Calculated properties

Q: What does PET-OMat-S+D3(BJ) (machine-learned potential) give for Al2Cu3GaSe6 (space group C2)?
A: The formation energy is -0.43 eV/atom.

Q: What does PET-OMat-S (machine-learned potential) give for CaNiSi2 (space group R-3m)?
A: The lowest optical phonon at the zone centre (negative if imaginary) is 120.6 cm⁻¹.

Q: What does r²SCAN+rVV10 give for MnSe4SiTl2 (space group I-42m)?
A: The largest spin moment on one atom is 4.433 μB.

Q: What does hybrid DFT (HSE06) give for In2Te3 (space group I41md)?
A: The onset of strong absorption (10 per μm) is 2.705 eV, the reflectance at 589 nm is 26.66 %, the refractive index at 589 nm is 3.132, the extinction coefficient at 589 nm is 0.096, the refractive index at 193 nm is 1.637 and the extinction coefficient at 193 nm is 2.121.

Task: estimate the DFT (r2SCAN) result for ordered CdSe0.125Te0.875 (space group Pmm2).
Answer: formation energy -0.58 eV/atom

Task: estimate the DFT-PBEsol result for N-Nb2O5 (space group C2/m) (+1% biaxial strain in the (001) plane).
Answer: energy relative to the unstrained cell 3.475 meV/atom and mean in-plane stress, positive in tension 3.899 GPa

Q: What does BEEF-vdW give for Al3CoHf3NiPd (space group P-6)?
A: The volume is 16.3 Å³/atom.

Task: estimate the hybrid DFT (HSE06) result for GaScO3 (space group Cmcm).
Answer: calculated band gap 5.05 eV

Q: What does DFT (r2SCAN) give for Ge2Te4Ti (space group C2/m)?
A: The density is 5.816 g/cm³, the mean distance to the nearest neighbour is 2.792 Å, the lattice constant a is 15.37 Å, the lattice constant b is 4.012 Å, the lattice constant c is 7.329 Å and the β of the conventional cell is 117.3 °.

Q: What does MS-B86bl give for PdNi4Ag (space group F-43m) (on the lattice of PdCu4Ag)?
A: The net magnetic moment is 0.44 μB/atom.

Q: What does DFT-PBEsol give for As3Ga2P2Sb3 (space group Cm)?
A: The volume is 25.8 Å³/atom.

Task: estimate the sX-LDA result for CaIn2Sb (space group P4/mmm).
Answer: density of states within about 0.2 eV of the Fermi level 0.403 states/eV per atom

Q: What does LDA (VWN) give for Pt7Ag (space group Fm-3m) (remark: doubtful)?
A: The density of states within about 0.2 eV of the Fermi level is 1.283 states/eV per atom.

Task: estimate the PBE0 result for HfS6Zr2 (space group P-31m) (on the lattice of HfTi2S6).
Answer: calculated band gap 1.79 eV

Task: estimate the DFT (r2SCAN) result for GeNiSiTi (space group Pmn21).
Answer: formation energy -0.39 eV/atom

Q: What does HSE06+BSE give for C6H16B2Cl4N2 (space group P-1) (+1.5% biaxial strain in the (001) plane)?
A: The binding energy of the lowest direct exciton is 1.730 eV, the energy of the lowest bright exciton is 6.150 eV and the refractive index at 589 nm with excitons is 1.703.

Q: What does DFT (r2SCAN) give for In2Ir2MgNiTi3 (space group Amm2)?
A: The formation energy is -0.51 eV/atom.

Q: What does hybrid DFT (HSE06) give for B20 PtAl (space group P213) (+1.5% uniaxial strain along [110])?
A: The volume is 14.5 Å³/atom.

Task: estimate the DFT-PBEsol result for AuBr6Cs2H (space group I4/mmm).
Answer: formation energy -1.04 eV/atom

Task: estimate the PET-MAD-S 1.6 (machine-learned potential) result for ordered Al0.8Ga0.2N (space group I-4).
Answer: formation energy -1.44 eV/atom

Q: What does PET-MAD-S 1.6 (machine-learned potential) give for BiIn2S4 (space group Imma) (remark: doubtful: it relaxed to a cell whose proportions differ from the given one's by over 8%)?
A: The volume is 25.9 Å³/atom.

Q: What does MACE-MPA-0 (machine-learned potential) give for AlB2-type B2Mn (space group P6/mmm) (+3.38% shear strain between [1-100] and [0001])?
A: The energy relative to the unstrained cell is 4.883 meV/atom and the shear stress is 6.466 GPa.

Measurements on C20H10N4O2 (P-1) at ambient pressure find a volume of 10.30 Å³/atom (296 K, diffraction).
Task: estimate the r²SCAN+rVV10 result for C20H10N4O2 (space group P-1) (at 2 GPa).
Answer: volume 8.9 Å³/atom

Task: estimate the rev-vdW-DF2 result for Ag2Cl6KP (space group R3).
Answer: hole mass (harmonic mean over directions) 1.355 m_e